DFT results

With PBEsol, we obtain for MnCo₂ (P-3m1) (-1% axial strain in the [1-100] direction) a density of states within about 0.2 eV of the Fermi level of 1.535 states/eV per atom, a mean Fermi velocity of 2.861 10⁵ m/s, an energy relative to the unstrained cell of 1.420 meV/atom and a uniaxial stress, positive in tension of -4.541 GPa.
Calculations on LuNi₂B₂C (I4/mmm) ((110) biaxial strain, ε_∥ = +1%, ε_⊥ = 0) with PBE yield a density of states within about 0.2 eV of the Fermi level of 0.506 states/eV per atom, an energy relative to the unstrained cell of 2.922 meV/atom and a mean in-plane stress, positive in tension of 4.395 GPa.
With PBE, we obtain for CaCu5-type YCo₅ ((0001) plane strained biaxially by +2.25%) a density of states within about 0.2 eV of the Fermi level of 1.571 states/eV per atom, a spin polarisation near the Fermi level of -78.55 % and a largest spin moment on one atom of 1.567 μB. Measurements on unstrained YCo5 (CaCu5 type, P6/mmm) find an ordered moment of 1.77 μB (for Co, 2c site, neutron diffraction).
With vdW-DF-C09, we obtain for K₂WAgBr₆ (Fm-3m) a density of states within about 0.2 eV of the Fermi level of 1.162 states/eV per atom.
With PBE, we obtain for double perovskite La2CrFeO6 (R-3) (remark: not the ground state) a density of states within about 0.2 eV of the Fermi level of 0.620 states/eV per atom, a spin polarisation near the Fermi level of 11.29 % and a largest spin moment on one atom of 3.840 μB.
Calculations on NbMoCo6 (P-6m2) (-2.25% uniaxial strain along [0001], other dimensions held) with LDA (VWN) (remark: doubtful) yield a density of states within about 0.2 eV of the Fermi level of 1.006 states/eV per atom and a largest spin moment on one atom of 0.000 μB.
With LDA, we obtain for YCo₂Ge₂ (I4/mmm) a density of states within about 0.2 eV of the Fermi level of 0.624 states/eV per atom.
With rev-vdW-DF2, we obtain for SiAl (Cmmm) a density of states within about 0.2 eV of the Fermi level of 0.412 states/eV per atom and a mean Fermi velocity of 13.84 10⁵ m/s.
With PBEsol, we obtain for InAl2BAs4 (P3m1) a density of states within about 0.2 eV of the Fermi level of 0.044 states/eV per atom.
With LDA+SOC, we obtain for WMoN2 (P3m1) a density of states within about 0.2 eV of the Fermi level of 0.343 states/eV per atom.
Calculations on V2N (I41/amd) (on the lattice of Mo2N) with r²SCAN yield a density of states within about 0.2 eV of the Fermi level of 1.010 states/eV per atom.
With LDA, we obtain for InGaNSb (P3m1) a density of states within about 0.2 eV of the Fermi level of 0.215 states/eV per atom.
With LAK, we obtain for Si₃C₂Ge (Imm2) (-0.8% axial strain in the [100] direction) a density of states within about 0.2 eV of the Fermi level of 0.119 states/eV per atom.
Calculations on Ca6AuIn (C2/m) with PBEsol yield a density of states within about 0.2 eV of the Fermi level of 1.010 states/eV per atom.
With PBEsol, we obtain for LaIrSi₃ (I4mm) ((001) plane strained biaxially by -1%) a density of states within about 0.2 eV of the Fermi level of 0.316 states/eV per atom, an energy relative to the unstrained cell of 2.600 meV/atom and a mean in-plane stress, positive in tension of -2.384 GPa.
Calculations on Ta₅Al₂C₃ (R-3m) (cell parameters taken from Hf₅Al₂C₃) with PBE yield a density of states within about 0.2 eV of the Fermi level of 0.400 states/eV per atom.
Calculations on Ti₂SiGe (Pmmm) ((001) plane strained biaxially by -0.75%) with PBE yield a density of states within about 0.2 eV of the Fermi level of 0.588 states/eV per atom and a mean in-plane stress, positive in tension of -1.567 GPa.
Calculations on Fe₅Ni (Cmmm) (at p = 7.5 GPa) with PBEsol yield a density of states within about 0.2 eV of the Fermi level of 1.136 states/eV per atom, a spin polarisation near the Fermi level of -22.89 % and a largest spin moment on one atom of 2.502 μB.
Calculations on Mn₂PtNi₅ (P4/mmm) with LDA yield a density of states within about 0.2 eV of the Fermi level of 1.212 states/eV per atom, a spin polarisation near the Fermi level of 14.24 % and a largest spin moment on one atom of 3.154 μB.
Calculations on GaNbS₂Se₂ (P3m1) (cell parameters taken from ScNbS₂Se₂) with PBE+D3(BJ) yield a density of states within about 0.2 eV of the Fermi level of 0.841 states/eV per atom.
With PW91, we obtain for full-Heusler Ni₂VSn a density of states within about 0.2 eV of the Fermi level of 1.181 states/eV per atom, a mean Fermi velocity of 2.022 10⁵ m/s, a spin polarisation near the Fermi level of 48.78 % and a largest spin moment on one atom of 0.741 μB.
With PBE, we obtain for MnSn2 (I4/mcm) (-1% uniaxial strain along [100]) a density of states within about 0.2 eV of the Fermi level of 0.548 states/eV per atom, a spin polarisation near the Fermi level of -27.10 %, a largest spin moment on one atom of 2.321 μB, an energy relative to the unstrained cell of 1.029 meV/atom and a uniaxial stress, positive in tension of -1.523 GPa. As measured, unstrained MnSn2 (I4/mcm) has an ordered moment of 2.33 μB (for Mn, neutron diffraction).
With LDA (VWN), we obtain for MgCNi₃ (Pm-3m) (at p = 9 GPa) a density of states within about 0.2 eV of the Fermi level of 0.848 states/eV per atom.
Calculations on HgSiBi2 (P3m1) (at 4.5 GPa) with PBE yield a density of states within about 0.2 eV of the Fermi level of 0.495 states/eV per atom and a mean Fermi velocity of 5.023 10⁵ m/s.
Calculations on BaCaCr₂O₆ (P4/mmm) (spin-unpolarized) with PBE yield a density of states within about 0.2 eV of the Fermi level of 0.581 states/eV per atom.
Calculations on In₂B₂N₃P (Pmm2) with rev-vdW-DF2 yield a density of states within about 0.2 eV of the Fermi level of 0.414 states/eV per atom.
Calculations on TiCo₂Al (P4/mmm) ((001) biaxial strain, ε_∥ = +2%, ε_⊥ = 0) with PBE yield a density of states within about 0.2 eV of the Fermi level of 0.550 states/eV per atom, a mean Fermi velocity of 2.952 10⁵ m/s, a spin polarisation near the Fermi level of 46.80 %, a largest spin moment on one atom of 0.676 μB, an energy relative to the unstrained cell of 11.60 meV/atom and a mean in-plane stress, positive in tension of 7.174 GPa. Experimentally, unstrained TiCo2Al (Fm-3m) has an ordered moment of 0.35 μB (for Co).
With vdW-DF-cx, we obtain for hexagonal NbB₂ ((0001) biaxial strain, ε_∥ = +2.4%, ε_⊥ = 0) a density of states within about 0.2 eV of the Fermi level of 0.338 states/eV per atom and a mean Fermi velocity of 8.012 10⁵ m/s.
Calculations on fcc Li with AM05 yield a density of states within about 0.2 eV of the Fermi level of 0.494 states/eV per atom, a mean Fermi velocity of 7.987 10⁵ m/s, a shear modulus (Hill average) of 5.72 GPa, a Young's modulus (Hill average) of 14.88 GPa, an elastic constant C11 of 14.40 GPa and an elastic constant C12 of 11.37 GPa. Experimentally, Li (bcc, Im-3m) has a shear modulus of 4.3 GPa and a Young's modulus of 11.7 GPa.
With WC, we obtain for Mn₃Fe₃GaGe (P4mm) a density of states within about 0.2 eV of the Fermi level of 0.719 states/eV per atom, a spin polarisation near the Fermi level of 19.00 % and a largest spin moment on one atom of 2.168 μB.
Calculations on HfTiN (Cmmm) ((100) plane strained biaxially by -3%) with PBEsol yield a density of states within about 0.2 eV of the Fermi level of 0.429 states/eV per atom, an energy relative to the unstrained cell of 43.10 meV/atom and a mean in-plane stress, positive in tension of -17.59 GPa.
Calculations on HfNbTi₂Si₄ (Pmmm) (at p = 2.5 GPa) with RPBE yield a density of states within about 0.2 eV of the Fermi level of 0.563 states/eV per atom.